DFT results

With GW (G0W0@HSE06), we obtain for wurtzite ZnSe (P63mc) (-2.25% uniaxial strain along [1-100]) a calculated lowest direct band-gap energy E$_{dir}$ of 2.820 eV. As measured, unstrained ZnSe (wurtzite, P63mc) has a band gap of 2.8 eV (300 K, direct).
Calculations on monoclinic PbTi$_3$O$_7$ (P2$_1$/m, monoclinic) (+3% [010] uniaxial strain, lateral dimensions fixed) with B1WC yield a calculated lowest direct band-gap energy E$_{dir}$ of 3.662 eV.
With HSE06, we obtain for orthorhombic TlVF$_8$ (Amm2, orthorhombic) a calculated lowest direct band-gap energy E$_{dir}$ of 4.187 eV.
With HSE06, we obtain for Cs2SnCl2At2 (I4/mmm) a calculated lowest direct band-gap energy E$_{dir}$ of 2.120 eV and a direction-averaged hole mass m$_h$ (harmonic mean) of 0.342 mₑ.
With PBE0, we obtain for rhombohedral Na$_2$BaBe$_2$F$_8$ (R$\bar{3}$m, rhombohedral) a calculated lowest direct band-gap energy E$_{dir}$ of 9.911 eV.
With PBEsol, we obtain for monoclinic SbIn$_3$S$_4$Te$_2$ (Cm, monoclinic) (-1.6% uniaxial strain parallel to [001]) a calculated lowest direct band-gap energy E$_{dir}$ of 1.389 eV.
Calculations on Mg2Cd3S4Se (I-4m2) (on the lattice of Mg2Zn3S4Se) with HSE06 yield a calculated lowest direct band-gap energy E$_{dir}$ of 3.211 eV.
Calculations on rhombohedral Pb$_4$SnSe$_5$ (R$\bar{3}$m, rhombohedral) with HSE06 yield a calculated lowest direct band-gap energy E$_{dir}$ of 0.521 eV.
Calculations on Cs3Cl2Br (P-6m2) (+0.8% uniaxial strain along [0001]) with GW (G0W0@PBE) yield a calculated lowest direct band-gap energy E$_{dir}$ of 6.866 eV.
Calculations on tetragonal LuHf$_2$NbO$_8$ (I$\bar{4}$m2, tetragonal) with HSE06 yield a calculated lowest direct band-gap energy E$_{dir}$ of 4.228 eV and a direction-averaged hole mass m$_h$ (harmonic mean) of 4.305 mₑ.
Calculations on cubic NaSrHgBi (F$\bar{4}$3m, cubic) (under biaxial strain of -4.5% in the (001) plane, other dimensions fixed) with GLLB-SC yield a calculated lowest direct band-gap energy E$_{dir}$ of 0.901 eV.
With M06-SX, we obtain for trigonal Ga$_3$B$_3$As$_4$P$_2$ (P3m1, trigonal) a calculated lowest direct band-gap energy E$_{dir}$ of 0.933 eV.
Calculations on trigonal HfSi$_2$C$_3$ (P3m1, trigonal) (at 6 GPa) with HSE06 yield a calculated lowest direct band-gap energy E$_{dir}$ of 2.054 eV.
With HSE06, we obtain for monoclinic K$_3$Nb$_2$S$_{11}$ (C2/c, monoclinic) a calculated lowest direct band-gap energy E$_{dir}$ of 2.369 eV.
With HSE06, we obtain for tetragonal SrMoS$_4$ (I4$_1$/amd, tetragonal) (biaxial ε$_∥$ = +3%, (001) plane) a calculated lowest direct band-gap energy E$_{dir}$ of 2.029 eV, a direction-averaged hole mass m$_h$ (harmonic mean) of 1.899 mₑ, an elastic strain energy of 5.109 meV/atom and a mean biaxial stress (tension positive) of 0.955 GPa.
With r2SCAN+rVV10, we obtain for SbAlCl6 (C2/m) a calculated lowest direct band-gap energy E$_{dir}$ of 3.968 eV.
With PBEsol, we obtain for rhombohedral Ba$_3$Bi$_4$O$_9$ (R32, rhombohedral) a calculated lowest direct band-gap energy E$_{dir}$ of 1.605 eV.
With PBEsol, we obtain for triclinic ScGaNb$_2$O$_8$ (P$\bar{1}$, triclinic) a calculated lowest direct band-gap energy E$_{dir}$ of 3.320 eV.
With LDA, we obtain for monoclinic Cu$_3$ScAl$_2$Se$_6$ (C2, monoclinic) a calculated lowest direct band-gap energy E$_{dir}$ of 1.282 eV.
With GW (G0W0@HSE06), we obtain for orthorhombic MgPb$_3$Se$_2$Te$_2$ (Cmm2, orthorhombic) a calculated lowest direct band-gap energy E$_{dir}$ of 1.257 eV.
With HSE06, we obtain for HfSnPt2S8 (P2/m) (on the lattice of TiSnPt2S8) (remark: doubtful) a calculated lowest direct band-gap energy E$_{dir}$ of 1.393 eV.
Calculations on tetragonal ordered InP$_{0.8}$Sb$_{0.2}$ (I$\bar{4}$m2, tetragonal) (+0.75% uniaxial strain parallel to [001]) with PBE0 yield a calculated lowest direct band-gap energy E$_{dir}$ of 1.263 eV.
Calculations on trigonal RbAlSe$_2$O$_8$ (P$\bar{3}$m1, trigonal) (at 8 GPa) with WC yield a calculated lowest direct band-gap energy E$_{dir}$ of 3.051 eV.
Calculations on orthorhombic SiO$_2$ (P2$_1$2$_1$2$_1$, orthorhombic) (under biaxial strain of +1% in the (001) plane, other dimensions fixed) with HSE06 yield a calculated lowest direct band-gap energy E$_{dir}$ of 7.364 eV. Measurements on unstrained SiO2 (P42/mnm) find an optical gap of 8.75 eV (single crystal, 290 K, optical absorption threshold).